| Crystal | Space group | Case | Theory | Remark | Result | experiment |
|---|---|---|---|---|---|---|
| Sc₂SiTe(101̄0) | #166 | 5.7 Å slab | DFT (r2SCAN) | - | surface energy 1.2 J/m² | - |
| Y₅Ir₂In₄ | #55 | - | DFT (r2SCAN) | - | lattice constant a 8.005 Å; lattice constant b 18.11 Å; lattice constant c 3.666 Å | - |
| CoPt₄Ni₃Si₈ | #6 | zinc replacing platinum (site 1 of 4), on 1 of 8 sublattice sites | rev-vdW-DF2 | doubtful: it includes the strain energy of another functional's geometry | substitution energy 2.3 eV | - |
| Sn₃Br₂I₄ | #164 | neutral vacancy on the iodine sublattice (site 2 of 2), pure-element reservoirs, 36-atom supercell | DFT (PBEsol) | doubtful: it includes the strain energy of another functional's geometry | formation energy 2.5 eV | - |
| MgCe₂Ni₂(100) | #127 | 11.2 Å slab | DFT (r2SCAN) | doubtful: the cell isn't fully relaxed | net magnetic moment 0.3 μB per atom | - |
| UIrGa₅ | #123 | - | DFT (LDA) | - | density of states within about 0.4 eV of the Fermi level 0.816 states/eV per atom | - |
| Hf₂Ni₂Ga | - | (101) slab, thickness: approx. 12 Å, indexing: ordered cell, substitution: Fe for outermost Ni | HSEsol | - | calculated band gap 0.0 eV | - |
| MoAl2 | Cmcm | (001) surface, 5.5 Å film | DFT (r2SCAN) | - | calculated band gap 0.0 eV | bulk MoAl2 (phase not stated): band gap 0 eV (metallic, no gap) |
| V₄Cr₃Ir | #123 | hafnium replacing vanadium, on 1 of 16 sublattice sites | DFT (PBEsol) | - | density of states within about 0.4 eV of the Fermi level 0.638 states/eV per atom | - |
| TiNi₃Si₄ | #6 | neutral vacancy on the silicon sublattice (site 4 of 4), 32 atoms/cell | DFT (PBEsol) | - | density of states within about 0.4 eV of the Fermi level 0.562 states/eV per atom | - |
| Ti₃Nb₂(001) | #139 | 7.3 Å slab | DFT (r2SCAN) | - | work function 3.3 eV | - |
| Co₆PdPt₃Ni₆ | #42 | - | PET-OMat-S (machine-learned potential) | - | bulk modulus 177 GPa | - |
| Cu₂SnTe₃ | #44 | - | DFT (r2SCAN) | - | lattice constant a 4.364 Å; lattice constant b 12.98 Å; lattice constant c 6.081 Å | a = 4.274, b = 12.833 Å (powder XRD, on the paper's own axes) |
| MnFe₂Pt | #139 | - | DFT (r2SCAN) | not the ground state | density of states within about 0.4 eV of the Fermi level 0.734 states/eV per atom; spin polarisation near the Fermi level -50.87 %; largest spin moment on one atom 3.700 μB | - |
| SrInSn4 | Immm | - | PET-OMAD-S (machine-learned potential) | - | volume 28 Å³ per atom | - |
| BaPbO3 | Imma | neutral Xe interstitial, 30-atom cell | DFT (r2SCAN) | - | calculated widest gap near the Fermi level 0.260 eV; calculated gap between filled and empty levels 0.084 eV | - |